Calculated properties

Be3Zn3SeTe5 (space group P3m1) by MACE-MPA-0 (machine-learned potential) → ΔEf -0.46 eV atom⁻¹
Be2Pb5S5Se2 (space group Cm) by SevenNet-l3i5 (machine-learned potential) (remark: without LO-TO splitting) → highest phonon wavenumber at q = 0 (without LO–TO splitting) 653 cm-1
Mn2AlB2 MAB phase, -2.4% (100) biaxial strain by hybrid DFT (HSE06) → volume 8.5 Å³ per atom; vs experimental value: unstrained Mn2AlB2 (Cmmm): volume = 9.35 Å³/atom (diffraction)
YIrFeB2 (space group I-4m2) by MACE-MPA-0 (machine-learned potential) → ΔEf -0.55 eV atom⁻¹
ordered Ta0.5Nb0.5Co2 (space group P6_3mc), moments aligned ferromagnetically by DFT (PBEsol) (remark: doubtful) → magnetic moment per atom 0.09 μ_B/atom
Nd2Ni4AlSi3 (space group P-4m2) by PET-OMat-S (machine-learned potential) → bulk modulus B 124 GPa
C7H3F2N (space group P2_1/m), at 1 gigapascals by rVV10 (remark: without LO-TO splitting) → highest phonon wavenumber at q = 0 (without LO–TO splitting) 3171 cm-1
Tl6WO12 (space group R-3) by DFT (r2SCAN) → volume 13.7 Å³ per atom